According to DFT-r2SCAN, TiCrSe₂ (space group P-3m1) has a formation energy per atom of -0.95 eV per atom.
According to DFT-r2SCAN, CoRbS₂ (space group Cmcm) has a volumetric mass density of 3.51 g/cm^3, an energy above the lowest-energy combination of other phases of 64 meV atom⁻¹ and a cohesive energy of the solid of 3.63 eV per atom.
According to DFT (LDA), spinel CuTi2S4 (space group Fd-3m) has a theoretical band gap of 0.00 eV. Experimentally, it has a band gap of 0 eV (a metal, no gap).
At the DFT-PBE level, MoK₂O₄ (space group C2/m) (spin-unpolarized) shows a formation energy per atom of -2.14 eV per atom. Measurements on MoK2O4 (C2/m) find a formation enthalpy of -1498.7 kJ/mol (298 K).
According to r²SCAN+rVV10, AlCsGe₃O₈ (space group P4₂/m) has a compression modulus of 179 GPa.
According to r²SCAN+rVV10, IrTeCl (space group C2/m) has a volumetric mass density of 8.32 g/cm^3, an energy above the lowest-energy combination of other phases of 58 meV atom⁻¹ and a cohesive energy of the solid of 4.26 eV per atom.
According to DFT-PBE, RbBF₄ (space group F-43m) has a volumetric mass density of 2.62 g/cm^3, an energy above the lowest-energy combination of other phases of 28 meV atom⁻¹ and a cohesive energy of the solid of 4.94 eV per atom.
At the r²SCAN+U level, MnO (space group P2₁/c) shows a formation energy per atom of -1.93 eV per atom. In experiments on MnO (Fm-3m), the formation enthalpy is -385.2 kJ/mol (powder, tabulated thermochemical value).
According to r²SCAN+rVV10, Hg₄OF₂ (space group Cc) has a volumetric mass density of 10.87 g/cm^3 and a cohesive energy of the solid of 1.99 eV per atom.
At the DFT-r2SCAN level, ScY₂Ge₂ (space group Immm) shows a net magnetic moment μ of 0.00 μ_B/atom.
At the DFT-r2SCAN level, InNiLu (space group P-62m) shows a shear elastic modulus of 33 GPa and a Young's modulus E of 90 GPa.
According to DFT-HSE06, SrSbO₂I (space group Cmcm) has a formation energy per atom of -1.92 eV per atom.
At the DFT-r2SCAN level, CaIr2Si2 (space group I4/mmm) shows a net magnetic moment μ of 0.00 μ_B/atom.
According to r²SCAN+rVV10, PdTl₂I₄Cl₂ (space group Pc) has a volume of 32.6 Å³/atom.
At the DFT-PBE level, Nb₃Ti₂ (space group C2/m) shows a compression modulus of 139 GPa.
According to DFT-r2SCAN, GaLiO₂ (space group I-42d) has a volume of 10.7 Å³/atom. In experiments on GaLiO2 (Pna21), the volume is 10.75 Å³/atom (diffraction).
According to vdW-DF3-opt2, IrLuS (space group F-43m) has a net magnetic moment μ of 0.00 μ_B/atom.
At the DFT-r2SCAN level, CuTl₂F₄ (space group Cmce) shows a volume of 16.9 Å³/atom.
According to DFT-HSE06, Er₄Ba₃O₉ (space group R3) has a volumetric mass density of 7.70 g/cm^3.
According to PBEsol, at 300 K with vibrations, Ta4W3 (space group I4/mmm) has a mean atomic volume at T = 300 K from the PBEsol functional with lattice vibrations of 16.77 Å³/atom.
At the DFT-r2SCAN level, InNi₂Sc₂ (space group P4/mbm) shows a shear elastic modulus of 46.3 GPa and a Young's modulus E of 121 GPa.
According to r²SCAN+rVV10, Tl2SnF6 (space group P-3m1) has a theoretical direct gap Eg^dir of 4.66 eV.
At the r²SCAN+rVV10 level, Li5ZnSnSb (space group P-6m2) shows a volume of 19.3 Å³/atom.
At the DFT-r2SCAN level, Ti3PtN (space group Pm-3m) shows a net magnetic moment μ of 0.00 μ_B/atom.